In the lab, ZrO2 (amorphous) shows a mean surface energy of 0.5 J/m² (surface in air, drop solution calorimetry). Within PW91, the (001) surface of anatase-type ZrO2 in I41/amd (10.8 Å film) (remark: doubtful: it includes the strain energy of another functional's geometry) is found to have an E_surf of 1.09 J/m^2.
Within r2SCAN, a Pb dopant on a Ti site (PbTi) in Ti2SeS in Imm2, orthorhombic (1-in-16 replacement) is found to have an electronic density of states near the Fermi level (within about 0.4 eV) of 0.427 states/eV per atom.
Within PBEsol, TiHfNbC3 in P3m1, trigonal is found to have an electronic density of states near the Fermi level (within about 0.4 eV) of 0.259 states/eV per atom.
Measurements on IrO2 (P42/mnm) find a volume of 10.68 Å³/atom (diffraction). rutile-type IrO2 was studied in MACE-MPA-0 (machine-learned potential), where its V/N equals 11.1 Å³/atom.
Within vdW-DF-cx, a W dopant on a Mo site (WMo) in TaMoS4 in P-6m2, hexagonal (1-in-4 replacement) is found to have a substitution energy of 0.23 eV.
Within PBE+D3(BJ), LaAgO2(11-20) in P6_3/mmc, hexagonal (3.8 Å thick film) is found to have a calculated smallest direct gap of 2.939 eV.
Within LDA, a free-standing 2D crystal of HfSTe in P3m1, trigonal (4-layer slab) (remark: doubtful) is found to have a workfunction of 4.94 eV.
Within PBEsol, W2MoSi6(001) in Fmmm, orthorhombic (13.7 Å thick film) is found to have a calculated Eg of 0.00 eV.
Experimentally, TiO2 (rutile, P42/mnm) has a mean surface energy of 2.2 J/m² (calorimetry). A (001)-oriented surface of TiO2(B) (12.5 Å thick film) was studied in PBE+U (remark: doubtful: it includes the strain energy of another functional's geometry), where its E_surf equals 0.35 J/m^2.
Within PBEsol, the (010) surface of In2GaAl2P5 in Cm (4.0 Å film) is found to have an electron affinity of 3.78 eV.
Within optB86b-vdW, PdCuGe4 in R-3m, rhombohedral (remark: doubtful: it includes the strain energy of another functional's geometry) is found to have a heat of formation of -0.07 eV per atom.
The (110) surface of B2 AgSc in Pm-3m (9.6 Å film) was studied in WC, where its electronic density of states near the Fermi level (within about 0.2 eV) equals 1.036 states/eV per atom.
A Si dopant on a B site (SiB) (site 3 of 3) in AlBP2 in P3m1, trigonal (1-in-9 replacement) was studied in PBEsol (remark: doubtful), where its net spin magnetization integrated over the cell equals 0.453 μB and its highest spin magnetic moment among all atomic sites equals 0.032 μB.
Within r2SCAN, alpha-PbO2(100) (10.1 Å thick film) is found to have an electron affinity of 7.59 eV.
Within r2SCAN, CoNi4Si10 in Immm, orthorhombic is found to have an electronic density of states near the Fermi level (within about 0.4 eV) of 0.182 states/eV per atom.
Within BLYP, a neutral missing La atom (VLa) in LaIrSi3 in I4mm, tetragonal (25-atom host supercell) is found to have an electronic density of states near the Fermi level (within about 0.4 eV) of 0.338 states/eV per atom.
CoPdNi in I4mm, tetragonal was studied in PET-OMat-S (machine-learned potential), where its V/N equals 12.4 Å³/atom.
Ca3VCAs2 in P-6m2, hexagonal was studied in PW91, where its electronic density of states near the Fermi level (within about 0.4 eV) equals 0.651 states/eV per atom, its spin polarization near EF equals 16.67 % and its highest spin magnetic moment among all atomic sites equals 1.825 μB.
Within r2SCAN, In substituting for Cd in MgCdSSe in P3m1 (1 in 9) (remark: doubtful: it includes the strain energy of another functional's geometry) is found to have a substitution energy of 1.15 eV.
A neutral Pt vacancy in PtCoFe6 in R-3m (32-atom cell) was studied in PBEsol, where its mean outward NN displacement Δr around the defect equals -0.072 Å and its maximum host-atom displacement equals 0.157 Å.
Within PW91, a neutral Ti vacancy in Ti2AlC MAX phase in P63/mmc (32-atom cell) is found to have an electronic density of states near the Fermi level (within about 0.4 eV) of 0.536 states/eV per atom.
Within PBEsol, TaVN2 in P-6, hexagonal is found to have a V/N of 10.3 Å³/atom.
Within r2SCAN, the neutral Mg self-interstitial (Mg_i) in B4 MgO (supercell of 36 atoms, under oxygen-rich conditions) is found to have an energy of formation of 11.41 eV.
Within PBEsol, a neutral Ir-on-vanadium antisite (Ir_V) in Cu3Au-type VIr3 (32-atom host supercell) is found to have an electronic density of states near the Fermi level (within about 0.4 eV) of 0.735 states/eV per atom.
Si2CGe(11-20) in R3m, rhombohedral (6.9 Å thick film) was studied in optB86b-vdW (remark: doubtful: it includes the strain energy of another functional's geometry), where its E_surf equals 0.77 J/m^2.
Within PBE, B2 CoFe(110) in Pm-3m, cubic (10.0 Å thick film) is found to have an average nearest-neighbor distance of 2.424 Å, a separation of the film's two opposite outermost atomic planes of 8.088 Å and a minimum atomic pair distance r_min of 2.362 Å.
Within PET-OMAD-S (machine-learned potential), Mg3Cd5Hg2S2Se8 in Pm is found to have a heat of formation of -0.70 eV per atom.
Experiment gives Cu (fcc, Fm-3m) a vacancy formation energy of 1.27 eV (monovacancy, quenching). A neutral Cu vacancy in hcp Cu in P63/mmc (under +2% of biaxial strain in the (0001) plane, 36-atom cell, from the pure elements) was studied in PET-MAD-S 1.6 (machine-learned potential), where its energy of formation equals 1.23 eV.
Within LAK, rock-salt YN(001) (14.6 Å thick film) (remark: doubtful: it includes the strain energy of another functional's geometry) is found to have an E_surf of 1.05 J/m^2.
Within r2SCAN, PtNiGe2 in Pmc21 is found to have a calculated Eg of 0.00 eV.
fluorite-type CoSi2 was studied in r2SCAN, where its calculated Eg equals 0.00 eV.
Within r²SCAN+D3(BJ), the (11-20) surface of Al2CS in R3m (10.4 Å film) (remark: doubtful: it includes the strain energy of another functional's geometry) is found to have an E_surf of 1.46 J/m^2.